{"formula": "IrCa2O4", "sg": "P-62m", "xc": "r²SCAN", "volume [Å³/atom]": 12, "expt.": "volume 11.70 Å³/atom (diffraction)"}
{"formula": "Ga2Ti4N3", "sg": "R-3m", "xc": "r²SCAN", "volume [Å³/atom]": 12}
{"formula": "2H-CuInO2", "sg": "P63/mmc", "xc": "r²SCAN", "volume [Å³/atom]": 14, "expt.": "CuInO2 (R-3m): volume 13.60 Å³/atom (diffraction)"}
{"formula": "Cu2Ge2Se3", "sg": "I213", "xc": "r2SCAN+rVV10", "volume [Å³/atom]": 23}
{"formula": "TcZr2Y12CaO24", "sg": "R-3", "xc": "r²SCAN", "volume [Å³/atom]": 14}
{"formula": "MnRhAl2", "sg": "I4/mmm", "xc": "r²SCAN", "volume [Å³/atom]": 14}
{"formula": "Nb4HfC5", "sg": "I4/mmm", "xc": "PBEsol", "volume [Å³/atom]": 11}
{"formula": "La", "sg": "P4/mmm", "xc": "r2SCAN+rVV10", "volume [Å³/atom]": 37, "expt.": "La (Fm-3m): volume 37.03 Å³/atom (diffraction)"}
{"formula": "Co2Nb3TaSi4", "sg": "Pmm2", "xc": "r²SCAN", "volume [Å³/atom]": 14}
{"formula": "CdBrCl", "sg": "Pnma", "xc": "r2SCAN+rVV10", "volume [Å³/atom]": 26}
{"formula": "AlHgNb6", "sg": "P4/nmm", "xc": "r²SCAN", "volume [Å³/atom]": 18}
{"formula": "gamma-BiB3O6", "sg": "P21/c", "xc": "r2SCAN+rVV10", "volume [Å³/atom]": 9, "expt.": "BiB3O6 (C2): volume 11.13 Å³/atom (diffraction)"}
{"formula": "Zn2TiO4", "sg": "I-42d", "xc": "HSE06", "volume [Å³/atom]": 13, "expt.": "Zn2TiO4 (P4322): volume 10.81 Å³/atom (diffraction)"}
{"formula": "Mo6MgCaS8", "sg": "P1", "xc": "r2SCAN+rVV10", "volume [Å³/atom]": 18}
{"formula": "Cu2GaS3", "sg": "Cc", "xc": "r²SCAN", "volume [Å³/atom]": 18}
{"formula": "Pt7IrSi4", "sg": "P-43m", "xc": "r²SCAN", "volume [Å³/atom]": 15}
{"formula": "Sr7KAs3Te3", "sg": "R3", "xc": "r2SCAN+rVV10", "volume [Å³/atom]": 32}
{"formula": "Ta3SiTe6", "sg": "Pnma", "xc": "r2SCAN+rVV10", "volume [Å³/atom]": 26}
{"formula": "Ca2Sr2Ba2RbH5S4", "sg": "Ccce", "xc": "r2SCAN0", "volume [Å³/atom]": 23}
{"formula": "NdYBI2Br6", "sg": "P1", "xc": "r²SCAN", "volume [Å³/atom]": 42}
{"formula": "SbS2", "sg": "P-3m1", "xc": "r2SCAN+rVV10", "volume [Å³/atom]": 23}
{"formula": "Ac2TeSe", "sg": "I41/amd", "xc": "r2SCAN+rVV10", "volume [Å³/atom]": 34}
{"formula": "LiB2N2", "sg": "Cm", "xc": "r2SCAN+rVV10", "volume [Å³/atom]": 9}
{"formula": "ZnAg2SiTe4", "sg": "I-42m", "xc": "r2SCAN+rVV10", "volume [Å³/atom]": 29}